Computed values

According to HSE06@PBE, cubic KSrIn3P4 (P-43m, cubic) has a theoretical band gap of 0.92 eV.
At the GW (G0W0 from PBE) level, cubic cesium cadmium chloride (Pm-3m, cubic) shows a theoretical band gap of 3.36 eV. In experiments on CsCdCl3 (P63/mmc), the optical gap is 4.75 eV (optical absorption).
At the DFT (PBEsol) level, trigonal CaCd2Sb2 (P-3m1, trigonal) (remark: doubtful: the gap is so narrow that the bands may be crossed or inverted) shows a theoretical band gap of 0.14 eV.
According to DFT (PBEsol), tetragonal Mn2FeCo9 (P4/mmm, tetragonal) has a theoretical band gap of 0.00 eV.
At the HSEsol level, PbCaTi2O6 (P4/mmm) (at 8 GPa) shows a theoretical band gap of 3.24 eV.
At the DFT-LDA level, L12 Au3Cu (under uniaxial strain of -1% in the [001] direction) shows a theoretical band gap of 0.00 eV. Experiment gives unstrained Au3Cu (ordered L1_2, Pm-3m) a band gap of 0 eV (metallic, no gap).
At the DFT (PBE) level, InScO3 (R32) shows a theoretical band gap of 2.75 eV.
According to HSE06@PBE, monoclinic aluminum phosphate (P21, monoclinic) (+1.5% (010) biaxial strain) has a theoretical band gap of 7.21 eV. In experiments on unstrained AlPO4 (phase not stated), the optical gap is 8.1 eV.
According to r2SCAN meta-GGA, cubic TaV3C4 (Pm-3m, cubic) has a theoretical band gap of 0.00 eV.
According to PBE+D3, trigonal GeSiO4 (P-3m1, trigonal) has a theoretical band gap of 3.68 eV.
According to HSEsol, rhombohedral HgZnS2 (R3m, rhombohedral) (-2.4% (11-20) biaxial strain) has a theoretical band gap of 1.39 eV.
According to HSE03, TiSnO4 (Pnc2) (-1.6% uniaxial strain along [010]) has a theoretical band gap of 4.15 eV.
According to DFT (PBE), orthorhombic Al3AsSb2 (Imm2, orthorhombic) (+1.6% (001) biaxial strain) has a theoretical band gap of 1.01 eV.
According to PBE0@PBE, monoclinic In4Ga3AlN8 (Pm, monoclinic) (+1.5% shear deformation between [001] and [010]) has a theoretical band gap of 2.04 eV.
At the PBEsol+D3(BJ) level, monoclinic In3AlN4 (Pm, monoclinic) (+3% biaxial strain in (001), no Poisson relaxation) shows a theoretical band gap of 0.26 eV.
According to r2SCANh, Cd2Zn2Se2TeS (P3m1) has a theoretical band gap of 0.85 eV.
At the PBE0@PBE level, orthorhombic AlB2N3 (Fmm2, orthorhombic) (under 2 GPa) shows a theoretical band gap of 4.54 eV.
At the DFT (PBEsol) level, a 2D sheet of WMoSe4 (uniaxial ΔL/L_0 = +1.2% along the in-plane direction orthogonal to a shortest lattice vector) shows a theoretical band gap of 1.52 eV.
According to DFT (PBEsol), orthorhombic tridymite (SiO2) (C2221) (+1% uniaxial strain along [100]) has a theoretical band gap of 5.48 eV. Experiment gives unstrained SiO2 (quartz, P3121) a band gap of 9.0 eV (approximate).
According to revPBE, Sn2SiGeO8 (Cmmm) (at 8 GPa) has a theoretical band gap of 1.99 eV.
According to RPBE, rhombohedral SnSi3 (R3m, rhombohedral) (under uniaxial strain of +3% in the [0001] direction) (remark: doubtful: so small a gap may close between the k-points) has a theoretical band gap of 0.08 eV.
According to r2SCAN+rVV10, orthorhombic Sc4GaN5 (Immm, orthorhombic) (at the lattice parameters of Sc4InN5) has a theoretical band gap of 0.82 eV.
According to DFT (PBEsol), tetragonal B2TaNbO8 (I-4m2, tetragonal) (under uniaxial strain of +2% in the [110] direction) has a theoretical band gap of 3.03 eV.
According to r2SCAN+D3(BJ), PbSiC2 (P3m1) (P3m1 order with 38% unlike pairs) has a theoretical band gap of 0.43 eV.
At the HSE06 hybrid DFT level, PbSnS2 (Pmc21) shows a theoretical band gap of 1.32 eV. In the lab, PbSnS2 (Pnma) shows an optical gap of 1.05 eV.
At the DFT-LDA level, rhombohedral CdZnSeTe (R3m, rhombohedral) shows a theoretical band gap of 0.61 eV.
At the DFT (PBE) level, alpha-nickel(II) sulfide (+2.4% shear deformation between [11-20] and [1-100]) shows a theoretical band gap of 0.00 eV. In experiments on unstrained NiS (hexagonal NiAs-type, low-temperature phase, P63/mmc), the band gap is 0.15 eV (single crystal, optical reflectivity).
According to PBE0@PBE, trigonal Mo2SeTe3 (P3m1, trigonal) has a theoretical band gap of 1.63 eV.
At the PBE0 level, tetragonal HgZnTe2 (P-4m2, tetragonal) shows a theoretical band gap of 1.57 eV.
According to HSE06 hybrid DFT, a 2D sheet of GeSb2SeTe3 (uniaxial ε = -0.5% along the shortest lattice translation) (remark: doubtful: the k-points may have missed a band edge, or a crossing of bands) has a theoretical band gap of 0.48 eV.
At the GFN1-xTB (tight binding) level, monoclinic Si5C7 (Cm, monoclinic) (+0.5% (010) biaxial strain) shows a theoretical band gap of 0.00 eV.
At the GW (G0W0 from PBE) level, MoO3-II (P21/m) shows a theoretical band gap of 3.14 eV. Experiment gives MoO3 (Pnma) an optical gap of 3.05 eV (direct edge, optical spectra).